Computed values

* MoWN2 [Amm2]: hybrid DFT (HSE06) DOS within ~0.2 eV of E_F 0.456 states/eV per atom
* Sn2NiCo [P-3m1]: HSE03+SOC volume per atom 16.7 Å³ per atom
* MnPd5 [Cmmm]: hybrid DFT (HSE06) heat of formation -0.39 eV per atom
* MgAuCa2 [P4/mmm]: BLYP (remark: without LO-TO splitting) maximum zone-center phonon frequency (no LO-TO splitting) 239 cm^-1
* SiP [R-3m]: HSE06+D3(BJ) calculated band-gap energy 1.06 eV; vs experiment: SiP (Cmc21): band gap = 1.71 eV
* ZnRu3 [P4/mmm]: DFT-PBEsol elastic Debye temperature θ_D 454.2 K
* wolframite-type MoMgO4: DFT (LDA) hole conductivity effective mass (directional harmonic mean) 2.841 m_e
* Sr3V2O8 [R-3m], -3% biaxial strain in the (10-10) plane: DFT (r2SCAN) energy relative to the unstrained structure 15.86 meV per atom, mean in-plane stress (negative in compression) -6.221 GPa
* MoLiRb2F6 [Fm-3m], on the lattice of K2LiMoF6: hybrid DFT (HSE06) magnetization M 0.30 μB/atom
* ScLaS2 [P4/mmm]: hybrid DFT (HSE06) calculated band-gap energy 0.00 eV
* SiO2 [I-42d], +1% uniaxial strain along [110]: r2SCAN+D3(BJ) static dielectric constant κ 3.8; vs experiment: unstrained SiO2 (amorphous): static permittivity = 3.9 (298 K)
* Cd2ZnC3N6 [C2/m], +2% biaxial strain in the (010) plane, other dimensions held: DFT (r2SCAN) frequency of the lowest Γ-point optical mode (negative values denote imaginary frequencies) 78.87 cm^-1, ⟨ε_∞⟩ 4.246, static refractive index n(0) averaged over directions 2.061
* Al3BAs4 [Amm2], on the lattice of Al3BP4: HSEsol calculated band-gap energy 1.19 eV
* Sn2Cu5Au [I4/mmm]: DFT (r2SCAN) DOS within ~0.2 eV of E_F 0.294 states/eV per atom
* Ti3La4O12 [R-3], +2.4% biaxial strain in the (11-20) plane, other dimensions held: HISS calculated smallest direct gap 5.290 eV; vs experiment: unstrained Ti3La4O12 (R-3): band gap = 3.95 eV (powder, diffuse reflectance onset)
* BaNi2Si2N [I4/mmm]: DFT (r2SCAN) (remark: without LO-TO splitting) maximum zone-center phonon frequency (no LO-TO splitting) 899 cm^-1
* Mg5SSeTe3 [R3m], -1.6% uniaxial strain along [0001]: DFT-PBEsol calculated smallest direct gap 1.674 eV
* TiIrRhSn [I-4m2]: PET-MAD-S 1.6 (machine-learned potential) highest Gamma-point phonon wavenumber of the calculated cell 291.0 cm^-1, energy of mixing ΔE_mix (reference states: TiRh2Sn and TiIr2Sn, both in space group I4/mmm) -2.721 meV per atom
* GeS2 [I-42d], +2.4% biaxial strain in the (110) plane: AM05 (remark: without LO-TO splitting) maximum zone-center phonon frequency (no LO-TO splitting) 390 cm^-1
* Hf2Ti3Mn [R-3m]: AM05 volume per atom 16.8 Å³ per atom
* Sr2CdP2 [Cmc21]: hybrid DFT (HSE06) D_calc 4.290 g/cm^3, ⟨d_NN⟩ 2.800 Å, lattice parameter a 4.338 Å, lattice constant b 16.54 Å, unit-cell parameter c 7.545 Å, d_avg (P site to first-shell neighbours) 2.975 Å; vs experiment: a = 4.326 Å (single crystal, 200 K, single-crystal X-ray diffraction, on the paper's own axes)
* alpha-KrF2 [I4/mmm], at 6 GPa: SevenNet-0+D3(BJ) (machine-learned potential) volume per atom 14.8 Å³ per atom
* CuNb2CS2 [P3m1], -1% biaxial strain in the (11-20) plane: PBEsol+DMFT largest persistent d-electron local moment in the paramagnet 0.085 Bohr magnetons, largest equal-time local magnetic moment of any d shell 1.674 Bohr magnetons, quasi-particle mass in units of the bare band mass 1.065
* ZnNaRb2F6 [Fm-3m]: rMS-RPBEl heat of formation -2.24 eV per atom